[RPBE] intermetallic MnFe2CoNi8 [C2/m, #12], +2% [100] uniaxial strain: density of electronic states g(E) within roughly 0.4 eV on either side of the Fermi level = 0.825 states/eV per atom, near-EF spin polarization = -44.19 %, maximum spin magnetic moment on a single atom = 3.176 Bohr magnetons
[r2SCAN] GdRu2Ge2 (gadolinium ruthenium germanide) [I4/mmm, #139]: theoretical VBM–CBM gap = 0.00 eV
[PBEsol] Sc3Ga2N5 (scandium gallium nitride) [C2/m, #12]: me* = 0.46 m_e
[Stillinger-Weber (force field)] ZnCd2S2Se [I-4m2, #119], (001) in-plane biaxial strain of -1%: volume = 23.6 Å³ per atom
[rVV10] skippenite (Bi2Se2Te) [R-3m]: ΔEf = -0.30 eV per atom [experiment: formation enthalpy -128 kJ/mol]
[revPBE+D3(BJ)] Ga2B4N5As [P3m1, #156], at a pressure of 1.5 GPa: theoretical VBM–CBM gap = 0.00 eV
[PBE] Al2BN3 [P3m1, #156], at a pressure of 6 GPa: theoretical VBM–CBM gap = 4.50 eV
[PET-OMAD-S (machine-learned potential)] MgZn5O6 (magnesium zinc oxide) [P3m1, #156], (0001) in-plane biaxial strain of +2%: ΔE vs. the undeformed cell = 6.089 meV atom⁻¹, ⟨σ∥⟩ (tension positive) = 3.997 GPa
[PBEsol] Li2NiHfS4 [P2/m]: mass per unit volume = 4.810 g/cm^3, ⟨dNN⟩ = 2.375 Å, length of lattice vector a = 6.165 Å, unit-cell parameter b = 3.435 Å, cell length c = 6.245 Å, angle β between the conventional lattice vectors a and c = 98.08 deg
[PBEsol] intermetallic SrMg2Al [P4/mmm, #123]: ΔEf = 0.03 eV per atom
[PET-MAD-S 1.6 (machine-learned potential)] intermetallic NbW2 [I4/mmm, #139], ε_biax = +1.6% in the (001) plane, all other strains zero: ΔE vs. the undeformed cell = 11.65 meV atom⁻¹, ⟨σ∥⟩ (tension positive) = 6.825 GPa
[r2SCAN] alpha-Sn [Fd-3m], +1.6% uniaxial strain along [001] (remark: without LO-TO splitting): highest-frequency Γ mode without LO–TO splitting = 187 1/cm [experiment: Sn (diamond cubic (alpha-Sn), Fd-3m): highest zone-centre phonon 198 cm⁻¹ (film, 300 K, Raman spectroscopy)]
[HSE06@PBE] LuAlHfO5 (lutetium aluminum hafnium oxide) [Amm2, #38]: theoretical direct band gap = 5.646 eV
[PET-OMat-S (machine-learned potential)] Nb3VC2 [P3m1], +2.4% shear strain between [0001] and [11-20]: ΔE vs. the undeformed cell = 1.317 meV atom⁻¹, shear stress = 1.354 GPa
[PBEsol] Cd2SSe [P3m1, #156], ε_biax = +2.25% in the (0001) plane, all other strains zero (remark: without LO-TO splitting): highest-frequency Γ mode without LO–TO splitting = 247 1/cm
[LAK] MoWS3Te [P3m1, #156], (0001) in-plane biaxial strain of -3%: theoretical VBM–CBM gap = 0.76 eV
[PBE] intermetallic La2Pd2Bi [P4/mbm, #127]: minimum optical phonon frequency ω_min at the Γ point (imaginary modes negative) = 52.14 1/cm
[PBEsol] Zn2HfSnO6 (zinc hafnium tin oxide) [R3, #146]: c33 = 252.7 GPa, c44 = 76.53 GPa, Poisson's ratio (Voigt–Reuss–Hill average) = 0.313, polycrystalline longitudinal sound velocity = 6.157 km/s, polycrystalline transverse sound velocity = 3.211 km/s, Debye temperature from elastic constants = 475.5 K
[PBE] beta-tin Ge [I41/amd]: density of electronic states g(E) within roughly 0.2 eV on either side of the Fermi level = 0.410 states/eV per atom, mean magnitude of the group velocity on the Fermi surface = 13.15 10⁵ m/s
[PET-OMat-S (machine-learned potential)] Ag6SiWO8 [R3, #146]: B0 = 48 GPa
[HSE06] YAlN2 [R-3m]: theoretical VBM–CBM gap = 1.74 eV
[PBE] rhombohedral antimony [R-3m, #166], at a pressure of 1.5 GPa: length of lattice vector a = 4.348 Å, cell length c = 11.19 Å, mass per unit volume = 6.623 g/cm^3, ⟨dNN⟩ = 2.942 Å, d_min(Sb–first shell) = 2.942 Å, longest center-to-vertex distance in the Sb coordination polyhedron = 2.942 Å [experiment: Sb (trigonal, R-3m) at ambient pressure: a = 4.307, c = 11.273 Å, density 6.62 g/cm³ (293 K)]
[LDA] boron nitride [P-6m2, #187], (0001) in-plane biaxial strain of -0.8%: minimum optical phonon frequency ω_min at the Γ point (imaginary modes negative) = 43.38 1/cm
[SCAN] cubic germanium telluride: volume = 26.0 Å³ per atom [experiment: volume 27.27 Å³/atom (diffraction)]